First-principles data

Calculations on rhombohedral CdGa4Sb4Se (R3m, rhombohedral) with BLYP+D3 (remark: doubtful: it includes the strain energy of another functional's geometry) yield a formation energy of -0.34 eV/atom.
With PBEsol, we obtain for Mg2ZnGa5 (Cmmm) a formation energy of -0.08 eV/atom.
Calculations on monoclinic BeZn5S4Te2 (Cm, monoclinic) with PBEsol+D3(BJ) (remark: doubtful: it includes the strain energy of another functional's geometry) yield a formation energy of -0.63 eV/atom.
With MACE-MPA-0+D3(BJ) (machine-learned potential), we obtain for triclinic Hg2SeS (P1, triclinic) a formation energy of -0.20 eV/atom.
With LDA, we obtain for TaIr2Ga (I4/mmm) a formation energy of -0.57 eV/atom.
Calculations on tetragonal CdInAlTe4 (I-4, tetragonal) with PBEsol yield a formation energy of -0.36 eV/atom.
Experimentally, PNO (alloy, I-42d) has a formation enthalpy of -371.7 kJ/mol, or -1.284 eV/atom (298 K, high-temperature solution calorimetry in sodium molybdate melt). With LAK, we obtain for cristobalite-type PNO (I212121, orthorhombic) (remark: doubtful: it includes the strain energy of another functional's geometry) a formation energy of -1.36 eV/atom.
Calculations on GaAlBSb3 (Imm2) with r2SCAN yield a formation energy of 0.09 eV/atom.
With PBEsol, we obtain for monoclinic Cr2Te3Se (P21, monoclinic) a formation energy of -0.16 eV/atom.
Calculations on YZr2N3 (P-3m1) with RPA@r2SCAN yield a formation energy of -1.88 eV/atom.
With vdW-DF3-opt1, we obtain for orthorhombic Mg2CdPd3Zn2 (Immm, orthorhombic) a formation energy of -0.53 eV/atom.
Calculations on trigonal VPtS3Te (P3m1, trigonal) with r2SCAN-L (remark: doubtful: it includes the strain energy of another functional's geometry) yield a formation energy of -0.58 eV/atom.
With r2SCAN, we obtain for tetragonal SrHg2Ga2 (I4/mmm, tetragonal) a formation energy of -0.36 eV/atom.
With SevenNet-l3i5 (machine-learned potential), we obtain for tetragonal Ta3Nb2Ag (P4/mmm, tetragonal) (remark: doubtful: it relaxed to a cell whose proportions differ from the given one's by over 8%) a formation energy of 0.08 eV/atom.
With PBEsol, we obtain for cubic Ba4TeS3 (Pm-3m, cubic) a formation energy of -1.98 eV/atom.
Calculations on orthorhombic Ge2MgSe2Te (Immm, orthorhombic) with HSE06 yield a formation energy of -0.45 eV/atom.
Calculations on rhombohedral CsGaS2 (R-3m, rhombohedral) with PET-MAD-S 1.6 (machine-learned potential) yield a formation energy of -0.95 eV/atom.
With PBEsol, we obtain for ZrMoRu (I4mm) a formation energy of -0.08 eV/atom.
Calculations on TiV2Ga3 (Cmmm) with r2SCAN yield a formation energy of -0.36 eV/atom.
With r2SCAN, we obtain for Ta2AuMg (P4/mmm) a formation energy of 0.18 eV/atom.
Calculations on trigonal K2CuIrH6 (P-3m1, trigonal) with PBEsol+SOC yield a formation energy of -0.32 eV/atom.
With PBEsol, we obtain for MoW2Rh5 (Amm2) a formation energy of -0.24 eV/atom.
With PBEsol, we obtain for tetragonal HfCuNi (I4mm, tetragonal) a formation energy of -0.35 eV/atom.
With HSE06, we obtain for hexagonal Ti3SiN2 (P63/mmc, hexagonal) (remark: doubtful: it includes the strain energy of another functional's geometry) a formation energy of -1.47 eV/atom.
With HSE06, we obtain for HfAu4 (I4/m) a formation energy of -0.41 eV/atom.
Calculations on Sc4ZrN4 (I4/m) with PBEsol yield a formation energy of -1.84 eV/atom.
With PET-OMat-S+D3(BJ) (machine-learned potential), we obtain for BaCaPI (R3m) a formation energy of -1.55 eV/atom.
Calculations on tetragonal Ba2CrNbS4O2 (I4/mmm, tetragonal) with LDA (remark: not the ground state; doubtful: it includes the strain energy of another functional's geometry) yield a formation energy of -2.03 eV/atom.
Calculations on orthorhombic PbCdSn2Te2Se2 (Pmmm, orthorhombic) with r2SCAN+rVV10 yield a formation energy of -0.41 eV/atom.
Calculations on cubic Mn2IrIn (F-43m, cubic) with optB88-vdW (remark: not the ground state) yield a formation energy of 0.11 eV/atom.
With HSE06, we obtain for orthorhombic SbGaAlAs3 (C2221, orthorhombic) a formation energy of -0.13 eV/atom.
With RPA@r2SCAN, we obtain for hexagonal YNiAs (P63/mmc, hexagonal) a formation energy of -1.15 eV/atom.